Calculations on ZrVSe4 (P2/m) with r2SCAN+rVV10 yield a net magnetic moment μ of 0.2 Bohr magnetons per atom. Calculations on rocksalt chromium monocarbide (-3% biaxial strain in the (001) plane, other dimensions held) with WC yield a net magnetic moment μ of 0.0 Bohr magnetons per atom. With HISS, we obtain for MoAu5 (P2/m) (-0.8% biaxial strain in the (001) plane) a net magnetic moment μ of 0.0 Bohr magnetons per atom. Calculations on BaGdS2 (R-3m) (-2.4% biaxial strain in the (0001) plane) with r2SCAN yield a net magnetic moment μ of 1.8 Bohr magnetons per atom. Calculations on K2PbMnV2O8 (P-3m1) with r2SCAN yield a net magnetic moment μ of 0.4 Bohr magnetons per atom. Calculations on Pd3NiCu2 (P4/mmm) with PBEsol yield a net magnetic moment μ of 0.2 Bohr magnetons per atom. With r2SCAN, we obtain for Fe2Pd6Au (Fmmm) (spins alternating (010) planes) a net magnetic moment μ of 0.0 Bohr magnetons per atom. With PBEsol, we obtain for Co7Pd2 (P-31m) a net magnetic moment μ of 1.4 Bohr magnetons per atom. Calculations on CaMnO2 (P4/mmm) (spins parallel) with r2SCAN yield a net magnetic moment μ of 0.9 Bohr magnetons per atom. Calculations on Ca2CoCuN2 (Pmmm) with BLYP yield a net magnetic moment μ of 0.0 Bohr magnetons per atom. Calculations on CoPt3 (C2/m) (spins parallel) with LDA yield a net magnetic moment μ of 0.6 Bohr magnetons per atom. In the lab, Co0.25Pt0.75 (Pm-3m) shows a saturation moment per atom of 0.7 μB. With PBEsol, we obtain for orthorhombic MnCoSi (Pnma) (+2% uniaxial strain along [010]) a net magnetic moment μ of 1.1 Bohr magnetons per atom. With r2SCAN, we obtain for Fe6GaMg (P4/mmm) a net magnetic moment μ of 1.9 Bohr magnetons per atom. With PBE+U, we obtain for Cs2CaV2O7 (I4/mmm) a net magnetic moment μ of 0.0 Bohr magnetons per atom. Calculations on FeNi5 (P4/mmm) with PBEsol yield a net magnetic moment μ of 0.9 Bohr magnetons per atom. With MGGAC, we obtain for V2Au3Zn (P4/mmm) a net magnetic moment μ of 0.0 Bohr magnetons per atom.